Within GGA-PBE, a sheet of Sb4Se5S is found to have a m_e* of 0.22 m_0.
Cu2O3Sr (Cmmm, orthorhombic) (at 1.5 GPa) was studied in r²SCAN (remark: without LO-TO splitting), where its ω_max(Γ) equals 606 cm-1.
Within rev-vdW-DF2, BAs (boron arsenide) (P-6m2, hexagonal) (remark: without LO-TO splitting) is found to have an ω_max(Γ) of 822 cm-1. In experiments on BAs (zinc blende, F-43m), the highest zone-centre phonon is 698 cm⁻¹ (single crystal, 294 K, Raman spectroscopy).
AlAs3In3P (R3m, rhombohedral) (-0.75% (0001) biaxial strain) was studied in DFT-LDA, where its lattice strain Δd/d_0 of the (0001) planes equals 0.458 %.
Mo4Se7Te (Cm, monoclinic) (+2% [001] uniaxial strain) was studied in HSE06@PBE, where its computed band-gap energy equals 1.18 eV.
ZrSn3S8 (C2/m) was studied in MACE-MPA-0+D3(BJ) (machine-learned potential), where its volume equals 22.2 Å3/atom.
Within r²SCAN, Ba2HfPbO6 (P4/mmm) is found to have a computed lowest direct band-gap energy E_dir of 0.926 eV.
Within MACE-MPA-0 (machine-learned potential), Co2RuSi6 (P-3m1, trigonal) (+3% [0001] uniaxial strain) is found to have an elastic strain energy of 5.154 meV/atom and a uniaxial stress (tension positive) of 4.058 GPa.
FeTe (P63/mmc) was studied in RPBE (remark: not the ground state), where its magnetic moment equals 0.00 μB/atom.
InGaP2 (Amm2) was studied in MS2 (remark: doubtful: it includes the strain energy of another functional's geometry), where its energy difference ΔE with respect to the Pmn21 ordered configuration equals 9.009 meV/atom.
Within GGA-PBE, Ni4RbSn6 (Fddd, orthorhombic) is found to have a magnetic moment of 0.00 μB/atom.
4H-silicon carbide (-1.6% (0001) biaxial strain) was studied in GGA-PBEsol, where its computed lowest direct band-gap energy E_dir equals 3.165 eV. Measurements on unstrained SiC (cubic, F-43m) find a smallest direct gap of 6.0 eV (300 K).
Within GGA-PBE, ZrTiO4 (zirconium titanate) (P-4m2, tetragonal) (remark: doubtful: it includes the strain energy of another functional's geometry) is found to have a formation energy from the elements of -3.09 eV atom⁻¹. Experimentally, ZrTiO4 (alloy, Pbcn) has a formation enthalpy of -2024 kJ/mol, or -3.497 eV/atom (298 K, oxide-melt solution calorimetry).
AgGe2O6Sc (R-3, rhombohedral) was studied in GGA-PBEsol, where its computed band-gap energy equals 1.81 eV.
Within GGA-PBE, CNNbTa (Pmm2, orthorhombic) is found to have a volume of 11.2 Å3/atom.
CoCuTi2 (P4/mmm, tetragonal) was studied in PET-OMat-S (machine-learned potential), where its volume equals 13.8 Å3/atom.